With PBEsol, we obtain for gold(I) sulfide (Pn3̄m, No. 224) a Poisson's ratio (Hill) of 0.479, a longitudinal sound speed in the polycrystalline material of 2.966 km/s, a transverse elastic wave velocity in the polycrystal of 0.599 km/s and a ΘD (elastic) of 70.73 K.
Calculations on B2AsSb (R3m) (+4.5% biaxial strain in the (11-20) plane, other dimensions held) with r2SCAN yield a calculated minimum direct energy gap of 0.982 eV.
Calculations on ruthenium aluminide (P4/mmm, No. 123) (constrained to the RuIr lattice) with r2SCAN yield an electronic density of states near the Fermi level (within about 0.2 eV) of 1.095 states/eV per atom, a direction-averaged Drude plasma frequency of 7.699 eV, an intraband plasma frequency ωp (E ∥ ab) of 7.919 eV, a Drude ħω_p (c-axis component) of 7.237 eV, a ρ × λ (directional average) of 4.937 10⁻¹⁶ Ω m² and a ρλ figure of merit for basal-plane transport of 4.604 10⁻¹⁶ Ω m².
When CuGaO2 (R-3m) at ambient pressure is measured, the band gap is 2.55 eV (powder, optical absorption). Calculations on delafossite copper gallium oxide (R3̄m, No. 166) (pressure: 10 GPa) with GLLB-SC yield a calculated bandgap of 2.35 eV.
Measurements on AgIn2 (I4/mcm) find a volume of 22.17 Å³/atom (diffraction). With PBEsol, we obtain for CuAl2-type AgIn₂ a volume of 21.8 Å³ per atom.
With RPBE, we obtain for GaAlN₂ (P3m1, No. 156) ((0001) plane strained biaxially by -1.2%) a volume of 11.2 Å³ per atom.
Experimentally, unstrained SrCl2 (Fm-3m) has a band gap of 7.5 eV. Calculations on fluorite-type strontium chloride ((110) plane strained biaxially by +0.5%) with LDA yield a calculated minimum direct energy gap of 5.135 eV.
As measured, unstrained Na2S (Fm-3m) has a volume of 23.39 Å³/atom (diffraction). With PET-OMAD-S (machine-learned potential), we obtain for cubic sodium sulphide ((001) plane strained biaxially by -2%) a volume of 22.3 Å³ per atom.